Computed values

Q: What does PET-MAD-S 1.6 (machine-learned potential) give for BeHgS2 (P-4m2, #115)?
A: The elastic stiffness constant C44 is 41.90 GPa, the Poisson's ratio ν_H in the Hill approximation is 0.307, the longitudinal sound velocity v_l (polycrystalline) is 4.543 km/s, the polycrystalline transverse sound velocity is 2.399 km/s and the Θ_D (elastic) is 296.6 K.

Q: What does SevenNet-0 (machine-learned potential) give for TiCrSi3C5 (P3m1)?
A: The elastic stiffness constant C44 is 45.34 GPa, the Poisson's ratio ν_H in the Hill approximation is 0.343, the longitudinal sound velocity v_l (polycrystalline) is 8.395 km/s, the polycrystalline transverse sound velocity is 4.105 km/s and the Θ_D (elastic) is 620.7 K.

Q: What does MACE-MPA-0 (machine-learned potential) give for AsLaNZn (R3m, #160) (remark: doubtful: it relaxed to a cell whose proportions differ from the given one's by over 8%)?
A: The elastic stiffness constant C44 is 19.77 GPa, the Poisson's ratio ν_H in the Hill approximation is 0.418, the longitudinal sound velocity v_l (polycrystalline) is 3.593 km/s, the polycrystalline transverse sound velocity is 1.352 km/s and the Θ_D (elastic) is 164.6 K.

Q: What does Stillinger-Weber (force field) give for CdTe7Zn6 (R3m, #160)?
A: The elastic stiffness constant C44 is 17.69 GPa, the Poisson's ratio ν_H in the Hill approximation is 0.323, the longitudinal sound velocity v_l (polycrystalline) is 3.686 km/s, the polycrystalline transverse sound velocity is 1.886 km/s and the Θ_D (elastic) is 204.4 K.

Task: estimate the PET-OMAD-S (machine-learned potential) result for Al2As5In3 (I-4m2, #119).
Answer: elastic stiffness constant C44 37.75 GPa, Poisson's ratio ν_H in the Hill approximation 0.290, empirically estimated Vickers hardness 4.309 GPa, longitudinal sound velocity v_l (polycrystalline) 4.420 km/s, polycrystalline transverse sound velocity 2.403 km/s and Θ_D (elastic) 269.5 K

Q: What does PET-OMAD-S (machine-learned potential) give for trigonal barium disilicide (P-3m1, #164)?
A: The elastic stiffness constant C44 is 49.33 GPa, the Poisson's ratio ν_H in the Hill approximation is 0.234, the longitudinal sound velocity v_l (polycrystalline) is 4.718 km/s, the polycrystalline transverse sound velocity is 2.782 km/s and the Θ_D (elastic) is 315.6 K.
In the lab, BaSi2 (Pnma) shows a longitudinal speed of sound of 4.1 km/s (measured sound velocity) and a Debye temperature of 260 K.

Task: estimate the PET-OMat-S (machine-learned potential) result for Cl4CsMgRb (I4mm, #107).
Answer: elastic stiffness constant C44 5.63 GPa, Poisson's ratio ν_H in the Hill approximation 0.289, longitudinal sound velocity v_l (polycrystalline) 3.226 km/s, polycrystalline transverse sound velocity 1.757 km/s and Θ_D (elastic) 184.9 K

Q: What does PET-OMAD-S (machine-learned potential) give for AlAuMg2Te4 (I-42m, #121)?
A: The elastic stiffness constant C44 is 17.88 GPa, the Poisson's ratio ν_H in the Hill approximation is 0.357, the longitudinal sound velocity v_l (polycrystalline) is 3.448 km/s, the polycrystalline transverse sound velocity is 1.625 km/s and the Θ_D (elastic) is 172.7 K.

Q: What does PET-MAD-S 1.6 (machine-learned potential) give for BaOPoZn (P63mc, #186)?
A: The elastic stiffness constant C44 is 22.90 GPa, the Poisson's ratio ν_H in the Hill approximation is 0.279, the longitudinal sound velocity v_l (polycrystalline) is 3.461 km/s, the polycrystalline transverse sound velocity is 1.915 km/s and the Θ_D (elastic) is 212.8 K.

Task: estimate the PET-OMat-S (machine-learned potential) result for PbGe3Si2N8 (R3m).
Answer: elastic stiffness constant C44 111.4 GPa, Poisson's ratio ν_H in the Hill approximation 0.236, longitudinal sound velocity v_l (polycrystalline) 7.685 km/s, polycrystalline transverse sound velocity 4.514 km/s and Θ_D (elastic) 680.4 K

Q: What does PET-MAD-S 1.6 (machine-learned potential) give for GaN2Nb (P3m1, #156)?
A: The elastic stiffness constant C44 is 60.27 GPa, the Poisson's ratio ν_H in the Hill approximation is 0.327, the longitudinal sound velocity v_l (polycrystalline) is 7.108 km/s, the polycrystalline transverse sound velocity is 3.604 km/s and the Θ_D (elastic) is 521.2 K.

Task: estimate the MACE-MPA-0 (machine-learned potential) result for MnTa2Ti3 (R-3m, #166).
Answer: elastic stiffness constant C44 48.53 GPa, Poisson's ratio ν_H in the Hill approximation 0.339, longitudinal sound velocity v_l (polycrystalline) 5.077 km/s, polycrystalline transverse sound velocity 2.508 km/s and Θ_D (elastic) 332.3 K